When Bi2Ge3O9 (P63/m) is measured, the volume is 14.86 Å³/atom (diffraction). With rev-vdW-DF2, we obtain for Bi2Ge3O9 [P63/m] a volume of 15.1 Å³/atom.